PBE+D3(BJ) predicts that barium monosilicide (BaSi) (No. 63) has a volume per atom of 30 Å³ per atom. As measured, it has a volume of 30.97 Å³/atom (diffraction).

DFT (PBEsol) predicts that moissanite-6H (silicon carbide) (P63mc symmetry prior to optimization) has a volume per atom of 10 Å³ per atom. In the lab, SiC (P63mc) shows a volume of 10.36 Å³/atom (6-layer polytype, diffraction).

PET-OMat-S (machine-learned potential) predicts that CaZn2P2 (P-3m1) has a volume per atom of 19 Å³ per atom. As measured, it has a volume of 19.31 Å³/atom (diffraction).

DFT-LDA gives ε-zirconium dihydride a volume per atom of 9 Å³ per atom. Experimentally, ZrH2 (I4/mmm) has a volume of 9.09 Å³/atom (diffraction).

PET-OMat-S (machine-learned potential) gives alpha-nickel monosulfide a volume per atom of 13 Å³ per atom. In experiments on it, the volume is 13.71 Å³/atom (300 K, diffraction).

DFT (PBEsol) predicts that diyttrium carbide (Y$_2$C) (No. 166) (P = 4.5 GPa) has a volume per atom of 21 Å³ per atom. When Y2C (R-3m) at ambient pressure is measured, the volume is 22.71 Å³/atom (diffraction).

PET-OMat-S (machine-learned potential) gives lithium zinc nitride (LiZnN) (No. 216) a volume per atom of 10 Å³ per atom. Experiment gives LiZnN (F-43m) a volume of 9.67 Å³/atom (diffraction).

DFT (PBE) predicts that AuCu3-type ScGa$_3$ (-2.25% (111) biaxial strain) has a volume per atom of 17 Å³ per atom. In the lab, unstrained ScGa3 (Pm-3m) shows a volume of 17.17 Å³/atom (diffraction).

DFT-LDA gives zincblende aluminium phosphide a volume per atom of 20 Å³ per atom.

r2SCAN meta-GGA predicts that Ru3Rh (Pm-3m) has a volume per atom of 14 Å³ per atom.

MS2 gives NbAs (I41md) a volume per atom of 17 Å³ per atom. Experiment gives NbAs (I41md) a volume of 17.39 Å³/atom (diffraction).

DFT (PBEsol) predicts that B2PSb (R3m) (-1.5% uniaxial strain along [0001]) has a volume per atom of 14 Å³ per atom.

r2SCAN meta-GGA gives scandium monoselenide (ScSe) (No. 194) a volume per atom of 21 Å³ per atom. When ScSe (Fm-3m) is measured, the volume is 20.09 Å³/atom (diffraction).

DFT (PBE) predicts that CaMg$_2$Bi$_2$ (No. 164) has a volume per atom of 31 Å³ per atom. When it is measured, the volume is 29.76 Å³/atom (diffraction).

SevenNet-l3i5 (machine-learned potential) predicts that ordered Sn$_{0.5}$Ge$_{0.25}$Si$_{0.25}$ (No. 115) (+2.4% (001) biaxial strain) has a volume per atom of 29 Å³ per atom.

optB88-vdW predicts that RuIr (No. 164) has a volume per atom of 14 Å³ per atom.

PET-OMAD-S (machine-learned potential) predicts that sudburyite (palladium antimonide) (No. 194) (+2% (0001) biaxial strain) has a volume per atom of 21 Å³ per atom. As measured, unstrained PdSb (P63/mmc) has a volume of 20.10 Å³/atom (diffraction).

PET-OMat-S (machine-learned potential) predicts that Nb3Au (Pm-3n) has a volume per atom of 18 Å³ per atom. In the lab, Nb3Au (Pm-3n) shows a volume of 17.73 Å³/atom (diffraction).

DFT (PBEsol) predicts that Cs$_2$ClF (No. 123) has a volume per atom of 35 Å³ per atom.

DFT (PBEsol) gives Ca$_3$Pb (No. 221) a volume per atom of 31 Å³ per atom.

DFT-LDA predicts that TiAu$_2$Al (No. 225) has a volume per atom of 16 Å³ per atom.

DFT (PBE) gives Pb2STe (R-3m) a volume per atom of 31 Å³ per atom.

DFT (PBEsol) predicts that zinc silicon nitride (ZnSiN$_2$) (No. 160) (+3% (11$\bar{2}$0) biaxial strain) has a volume per atom of 11 Å³ per atom.

DFT (PBE) predicts that fluorite-type lanthanum dihydride (No. 225) has a volume per atom of 15 Å³ per atom. When it is measured, the volume is 15.17 Å³/atom (diffraction).

SevenNet-l3i5 (machine-learned potential) gives B2 CoAl (Pm-3m) (+1.5% uniaxial strain along [110]) a volume per atom of 12 Å³ per atom.

PET-OMat-S (machine-learned potential) predicts that CaCP$_2$ (No. 166) has a volume per atom of 27 Å³ per atom.

DFT (PBEsol) gives w-BN (P63mc) (at 2.5 GPa) a volume per atom of 6 Å³ per atom. In experiments on BN (F-43m) at ambient pressure, the volume is 5.91 Å³/atom (diffraction).

MACE-MPA-0 (machine-learned potential) gives scandium tribromide (ScBr$_3$) (No. 221) a volume per atom of 38 Å³ per atom.

PET-MAD-S 1.6 (machine-learned potential) gives cadmium telluride (CdTe) (P = 4 GPa) a volume per atom of 32 Å³ per atom. As measured, CdTe (F-43m) at ambient pressure has a volume of 34.01 Å³/atom (diffraction).

DFT (PBE) gives vacancy-ordered double perovskite cesium hexachlorotellurate a volume per atom of 36 Å³ per atom. As measured, it has a volume of 31.69 Å³/atom (diffraction).

PET-MAD-S 1.6 (machine-learned potential) predicts that MgZn2O3 (I-4m2) (+3% uniaxial strain along [001]) has a volume per atom of 12 Å³ per atom.

PET-OMat-S (machine-learned potential) predicts that RhAl3 (Pm-3m) has a volume per atom of 15 Å³ per atom.